DFT results

Within r2SCAN, La2MgIn2 (P4/mbm) is found to have a magnetic moment on the lanthanum atom of 0.07 μ_B and a magnetic moment on the magnesium atom of 0.04 μ_B.
Within r2SCAN, Co3MnS4 (P-43m) is found to have a magnetic moment on the cobalt atom of 2.17 μ_B, a magnetic moment on the manganese atom of -3.20 μ_B and a magnetic moment on the sulfur atom of 0.10 μ_B.
Ac1 Rb4 Te8 U3 (No. 166) was studied in r2SCAN+rVV10, where its magnetic moment on the uranium atom equals 2.85 μ_B.
Within r2SCAN+U, Cu1 F6 Mo1 (No. 139) is found to have a magnetic moment on the copper atom of 0.81 μ_B and a magnetic moment on the molybdenum atom of 1.11 μ_B.
Ru2 Ta1 Te6 (No. 12) was studied in r2SCAN+rVV10, where its magnetic moment on the ruthenium atom equals 0.06 μ_B and its magnetic moment on the tantalum atom equals 0.12 μ_B.
Ca1 Cr1 K1 O4 (No. 11) was studied in r2SCAN+U, where its magnetic moment on the chromium atom equals 0.76 μ_B.
Within r2SCAN+rVV10, Li3PuBr8 (C2/m) is found to have a magnetic moment on the plutonium atom of 3.99 μ_B.
Br2 I1 U1 (No. 63) was studied in r2SCAN+rVV10, where its magnetic moment on the uranium atom equals 2.80 μ_B.
KVSe2 (R-3m) was studied in r2SCAN, where its magnetic moment on the vanadium atom equals 1.89 μ_B and its magnetic moment on the selenium atom equals -0.05 μ_B.
Within r2SCAN, Eu(ClO4)3 (P63/m) is found to have a magnetic moment on the europium atom of 6.08 μ_B.
Within r2SCAN, Cu1 Ni5 Rh2 (No. 139) is found to have a magnetic moment on the rhodium atom of 0.89 μ_B and a magnetic moment on the copper atom of 0.04 μ_B.
Cr1 F3 O1 (No. 76) was studied in r2SCAN+U, where its magnetic moment on the chromium atom equals 0.89 μ_B and its magnetic moment on the oxygen atom equals -0.26 μ_B.
Within r2SCAN+U, SrCoSeO6 (C2) is found to have a magnetic moment on the cobalt atom of 0.89 μ_B.
C4 Na1 Ni3 O12 (No. 155) was studied in r2SCAN+U, where its magnetic moment on the nickel atom equals 1.65 μ_B.
Within r2SCAN, Cs1 F6 Na1 Nb1 (No. 163) is found to have a magnetic moment on the niobium atom of 0.49 μ_B.
Within r2SCAN, Fe1 Hf1 Pt2 (No. 123) is found to have a magnetic moment on the hafnium atom of -0.29 μ_B, a magnetic moment on the iron atom of 2.67 μ_B and a magnetic moment on the platinum atom of 0.05 μ_B.
Within r2SCAN, Ba1 Np1 O4 Rb1 (No. 107) is found to have a magnetic moment on the neptunium atom of 1.73 μ_B.
Br6 Ce1 Cs2 Na1 (No. 225) was studied in r2SCAN+U, where its magnetic moment on the cerium atom equals 1.00 μ_B.
NiCo2MnTe6 (R3) was studied in r2SCAN, where its magnetic moment on the nickel atom equals 0.40 μ_B and its magnetic moment on the manganese atom equals 3.79 μ_B.
Within r2SCAN, Cr2 Ni1 V3 (No. 123) is found to have a magnetic moment on the chromium atom of -1.61 μ_B and a magnetic moment on the nickel atom of 0.41 μ_B.
Within r2SCAN, C3 Ga3 Mn2 Ti4 (No. 15) is found to have a magnetic moment on the manganese atom of 2.72 μ_B.
Am1 Cl3 Fr1 (No. 140) was studied in r2SCAN+rVV10, where its magnetic moment on the americium atom equals 6.50 μ_B.
C1 Y2 (No. 227) was studied in r2SCAN, where its magnetic moment on the yttrium atom equals 0.04 μ_B.
Br5 Mn1 Np1 (No. 15) was studied in r2SCAN+U, where its magnetic moment on the manganese atom equals 4.45 μ_B and its magnetic moment on the neptunium atom equals 3.80 μ_B.
Within r2SCAN+U, Cr3 Ni1 O24 P6 Te2 (No. 1) is found to have a magnetic moment on the nickel atom of -1.68 μ_B.
Within r2SCAN, Ni3 Pd1 (No. 25) is found to have a magnetic moment on the palladium atom of 0.30 μ_B.
Within r2SCAN+U, KNiFeF6 (P312) is found to have a magnetic moment on the nickel atom of -1.75 μ_B, a magnetic moment on the iron atom of 4.09 μ_B and a magnetic moment on the fluorine atom of 0.06 μ_B.
GeV2O6 (P-1) was studied in r2SCAN+U, where its magnetic moment on the vanadium atom equals 0.80 μ_B.
Within r2SCAN, Ag2IrO4 (C2/m) is found to have a magnetic moment on the iridium atom of 0.32 μ_B.
Co6 La1 Zn6 (No. 71) was studied in r2SCAN, where its magnetic moment on the lanthanum atom equals -0.14 μ_B.
Ca3 Ce1 O12 V4 (No. 6) was studied in r2SCAN+U, where its magnetic moment on the cerium atom equals 0.81 μ_B.
Within r2SCAN, L10 CoNi (No. 123) is found to have a magnetic moment on the cobalt atom of 2.00 μ_B and a magnetic moment on the nickel atom of 0.78 μ_B. When CoNi (alloy, Fm-3m) is measured, the ordered moment is 0.65 μB (for Ni, neutron diffuse scattering). When CoNi (Fm-3m) is measured, the ordered moment is 1.8 μB (for Co, neutron diffraction).